DFT results

Q: What does DFT-r2SCAN give for Rb2GeF6 (#164)?
A: The average volume per atom is 16 A^3/atom.
As measured, it has a volume of 15.61 Å³/atom (diffraction).

Q: What does DFT-r2SCAN give for YNi4Zn8 (#139)?
A: The average volume per atom is 14 A^3/atom.

Task: estimate the r2SCAN+rVV10 result for rutile ZnF2 (P42/mnm).
Answer: average volume per atom 11 A^3/atom
As measured, ZnF2 (P42/mnm) has a volume of 11.56 Å³/atom (diffraction).

Task: estimate the DFT-r2SCAN result for HfZr4N (#15).
Answer: average volume per atom 20 A^3/atom

Task: estimate the B3LYP result for La16Bi15ScO48 (#146).
Answer: average volume per atom 18 A^3/atom

Task: estimate the DFT-r2SCAN result for Dy3Au3P4 (#220).
Answer: average volume per atom 20 A^3/atom

Q: What does r2SCANh give for In2GeSe4 (I222)?
A: The average volume per atom is 31 A^3/atom.

Task: estimate the DFT-r2SCAN result for Zr2ZnSn3 (#51) (non-spin-polarized).
Answer: average volume per atom 22 A^3/atom

Q: What does DFT-r2SCAN give for NaZnGe (#14)?
A: The average volume per atom is 20 A^3/atom.

Task: estimate the DFT-PBEsol result for Ti6GaSn (#187).
Answer: average volume per atom 17 A^3/atom

Q: What does DFT-HSE06 give for Sc2CS (#166)?
A: The average volume per atom is 15 A^3/atom.

Q: What does DFT-r2SCAN give for ThCr2Si2-type ScCo2Si2?
A: The average volume per atom is 13 A^3/atom.

Task: estimate the DFT-r2SCAN result for ordered AlAs0.5P0.5 (#115).
Answer: average volume per atom 22 A^3/atom

Q: What does r2SCAN+rVV10 give for Lu3Ru2Cd (#123)?
A: The average volume per atom is 20 A^3/atom.

Task: estimate the DFT-r2SCAN result for LaNiZn (#62).
Answer: average volume per atom 19 A^3/atom

Task: estimate the DFT-r2SCAN result for LaMg4Al2 (#58) (non-spin-polarized).
Answer: average volume per atom 23 A^3/atom

Q: What does DFT-r2SCAN give for Rb2CeO3 (#12)?
A: The average volume per atom is 19 A^3/atom.

Task: estimate the r2SCAN+rVV10 result for SrPb3S4 (P4/mmm).
Answer: average volume per atom 26 A^3/atom

Q: What does PBE0 give for Ba3La8EuF32 (#1)?
A: The average volume per atom is 15 A^3/atom.

Q: What does DFT-r2SCAN give for CaNi4Ga2 (#136)?
A: The average volume per atom is 14 A^3/atom.

Task: estimate the DFT-r2SCAN result for HgCd2O3 (#166).
Answer: average volume per atom 15 A^3/atom

Task: estimate the DFT-r2SCAN result for HgTi3N2 (#194).
Answer: average volume per atom 13 A^3/atom

Task: estimate the DFT-r2SCAN result for Ni2Co3O8 (#44).
Answer: average volume per atom 10 A^3/atom

Task: estimate the DFT-r2SCAN result for rock-salt GeS (Fm-3m).
Answer: average volume per atom 20 A^3/atom
In experiments on GeS (Pnma), the volume is 20.48 Å³/atom (diffraction).

Q: What does r2SCAN+rVV10 give for CsGaTe2 (#122)?
A: The average volume per atom is 39 A^3/atom.
When CsGaTe2 (C2/c) is measured, the volume is 38.40 Å³/atom (diffraction).

Q: What does r2SCAN+rVV10 give for In3BiSe (#11)?
A: The average volume per atom is 30 A^3/atom.

Task: estimate the r2SCAN+D4 result for As2Te2Se (#166).
Answer: average volume per atom 27 A^3/atom

Q: What does r2SCANh give for ordered Sn0.25Ge2.75N4 (#6)?
A: The average volume per atom is 13 A^3/atom.

Task: estimate the DFT-r2SCAN result for Ba2MgB6O12 (#148).
Answer: average volume per atom 11 A^3/atom
In the lab, it shows a volume of 11.57 Å³/atom (293 K, diffraction).

Q: What does DFT-r2SCAN give for Nb6Zn7 (#166)?
A: The average volume per atom is 15 A^3/atom.

Q: What does DFT-r2SCAN give for Hf2S (#194) (non-spin-polarized)?
A: The average volume per atom is 19 A^3/atom.

Q: What does HSEsol give for LiTl7Sn8P8S32 (#1)?
A: The average volume per atom is 24 A^3/atom.